First-principles data

| Compound | Symmetry | Case | Theory | Remark | Result | experimental value |
|---|---|---|---|---|---|---|
| Ag1 Cu1 In1 Sc1 (110) | F-43m, #216 | 13.8 Å thick film | MGGAC | - | density of states within about 0.2 eV of the Fermi energy 0.501 states/eV per atom | - |
| Mg2Cd2STe3 | Cm | - | HSE06 | - | smallest interatomic separation 2.546 angstrom | - |
| Mo1 S8 Sn1 Zr2 | C2/m, #12 | neutral point defect Sn_{S} (next to 1 Sn and 2 Zr), 24-atom cell, chemical potentials of the pure elements | r2SCAN | - | formation enthalpy 1.03 eV | - |
| CoPt7 | Fm-3m | Cu substituting for Co, 1 in 4 | PBEsol | - | substitutional energy -0.49 eV | - |
| Mg1 Ni4 O8 | R-3m, #166 | point defect N_{O} (3-fold site), 1/16 substitution | HSE06 | not the ground state | computed energy gap between occupied and unoccupied states 0.928 eV; net magnetic moment of the simulation cell (spin only) 5 Bohr magnetons; maximum atom-resolved spin moment 1.719 Bohr magnetons | - |
| Al1 S2 Sn1 (100) | I4/mcm, #140 | 7.8 Å thick film | r2SCAN | - | surface energy 0.12 J/m² | - |
| Ge1 Mo4 Si2 V1 | I4/mcm, #140 | - | OFR2 | doubtful: it includes the strain energy of another functional's geometry | E_form -0.35 eV per atom | - |
| C2 Sc1 Se2 Y3 (11-20) | P3m1, #156 | 7.3 Å thick film | HSE06 | - | surface energy 1.27 J/m² | - |
| As1 S1 U1 (001) | P4/nmm, #129 | 7.9 Å thick film | HISS | - | computed VBM–CBM gap 0.00 eV | bulk As1 S1 U1 (P4/nmm): band gap = 0 eV (a metal, no gap) |
| Co1 Cu2 Ni3 | - | (0001)-oriented film, approx. thickness 12 Å, Pt instead of the outermost Ni | MGGAC | - | work function Φ 5.41 eV | - |
| Ga3 La1 Mg4 | P4/mmm, #123 | neutral point defect V_{Ga} (8-fold site), 32-atom cell, chemical potentials of the pure elements | vdW-DF-C09 | doubtful: it includes the strain energy of another functional's geometry | formation enthalpy 1.31 eV | - |
| C1 Sn1 Y2 (10-10) | P63/mmc, #194 | 15.5 Å thick film | WC | - | density of states within about 0.2 eV of the Fermi energy 0.447 states/eV per atom | - |
| As5 Ga4 In3 P2 | Cm, #8 | - | r2SCAN | - | atomic volume 24.3 Å³ per atom | - |
| Ge1 Hf1 Ta1 | I4/mmm, #139 | - | HSE06 | - | density of states within about 0.2 eV of the Fermi energy 0.326 states/eV per atom | - |
| Si5 Sn1 | P3m1, #156 | neutral point defect V_{Sn} (site 2 of 2), 36-atom supercell, Sn-rich conditions | PBEsol | doubtful: a label or description may not fit the structure that was computed | formation enthalpy 0.54 eV | - |
| GeBiTe3 | P-1 | neutral F interstitial, 30-atom cell, from the pure elements | SOGGA | doubtful: it includes the strain energy of another functional's geometry | formation enthalpy -3.02 eV | - |
| Co1 Fe1 Mn2 (11-20) | R3m, #160 | 3.6 Å thick film | PBEsol | doubtful | maximum atom-resolved spin moment 3.273 Bohr magnetons | - |
| Ga1 Ni2 S3 (010) | Cc, #9 | 5.4 Å thick film | PBEsol | - | computed VBM–CBM gap 0.00 eV | - |
| F1 H1 Mg1 O1 | Pmn21, #31 | - | SevenNet-0+D3(BJ) (machine-learned potential) | - | E_form -2.50 eV per atom | - |
| Nb1 Pd1 (100) | C2/m, #12 | 18.1 Å thick film | HSE06 | - | density of states within about 0.2 eV of the Fermi energy 0.599 states/eV per atom | - |
| Ga1 Ir1 Rh1 Zn1 (110) | F-43m, #216 | 6.3 Å thick film | v2-sregTM | - | work function Φ 4.88 eV | - |
| Na1 P2 S6 Sc1 | Fdd2, #43 | - | PBEsol | - | isotropic shear modulus μ (Hill approximation) 7.53 GPa; polycrystalline Young's modulus (Hill) 19.37 GPa; Poisson's ratio (Hill) 0.286 | - |
| Ag2 Se1 Sr1 Te1 (11-20) | P3m1, #156 | 6.8 Å thick film | HSE06 | - | avg. NN distance r_NN 2.772 angstrom; film thickness (nucleus to nucleus) 5.113 angstrom; smallest interatomic separation 2.630 angstrom | - |
| Pd4 Ru1 Sc5 | P4/mmm, #123 | - | PBEsol+DMFT | - | largest long-lived d-shell local moment in the paramagnetic state 0.018 Bohr magnetons; largest equal-time local magnetic moment of any d shell 1.427 Bohr magnetons | - |
| B2 NiMn | Pm-3m | - | r²SCAN+rVV10 | - | density of states within about 0.4 eV of the Fermi energy 0.496 states/eV per atom; spin polarisation near the Fermi level -37.63 %; maximum atom-resolved spin moment 3.840 Bohr magnetons | - |
| C2 Ge1 In1 Sc4 | P-6m2, #187 | neutral point defect V_{C}, 32-atom cell, chemical potentials of the pure elements | PET-OMAD-S (machine-learned potential) | - | formation enthalpy 1.41 eV | - |
| As1 Ba6 H6 Mg6 P5 | P31m, #157 | - | PET-MAD-S 1.6 (machine-learned potential) | - | isotropic shear modulus μ (Hill approximation) 26.61 GPa; polycrystalline Young's modulus (Hill) 65.48 GPa; highest zone-center phonon frequency of the computed cell 1150 1/cm; E_mix (ref. BaMgAsH and BaMgPH, both P3m1) 0.267 meV/atom; Poisson's ratio (Hill) 0.230; polycrystalline P-wave velocity 4.438 km/s | - |
| ordered YTe0.5S0.5 (11-20) | P63/mmc, #194 | 10.0 Å thick film | r²SCAN+SOC | doubtful: it includes the strain energy of another functional's geometry | surface energy 1.00 J/m² | - |
| Ba2 O6 Sc1 Ti1 | Fm-3m, #225 | - | HSE06 | - | E_form -3.03 eV per atom | - |
| Ag8 Sc1 Zn4 | C2/m, #12 | neutral point defect Zn_{Ag} (14-fold site), supercell size: 26 atoms | HISS | - | density of states within about 0.4 eV of the Fermi energy 0.335 states/eV per atom | - |
| Sr2CaSnTe4 | P2/m | Al substituting for Sn, 1 in 4 | rev-vdW-DF2 | - | net magnetic moment of the simulation cell (spin only) 0.901 Bohr magnetons; maximum atom-resolved spin moment 0.162 Bohr magnetons | - |
| ordered RuCl2.5I0.5 | Amm2, #38 | neutral point defect V_{Cl} (site 2 of 3), supercell size: 32 atoms | r²SCAN+D3(BJ) | - | density of states within about 0.4 eV of the Fermi energy 0.691 states/eV per atom | - |